Calculated properties

| Crystal | Symmetry | Case | Method | Calculated band gap [eV] | experimental value |
|---|---|---|---|---|---|
| Ac2SeSBr2 | #115 | +1% biaxial strain in the (001) plane | r²SCAN | 3.35 | - |
| HgGaS2 | I4/mcm | - | HSE | 0.00 | - |
| Ga3PAsSb | #8 | - | HSE | 0.42 | - |
| 2H-ScCuO2 | #194 | - | HSE | 3.70 | ScCuO2 (3-layer polytype, R-3m): optical gap = 3.88 eV (powder, UV-vis absorption spectra) |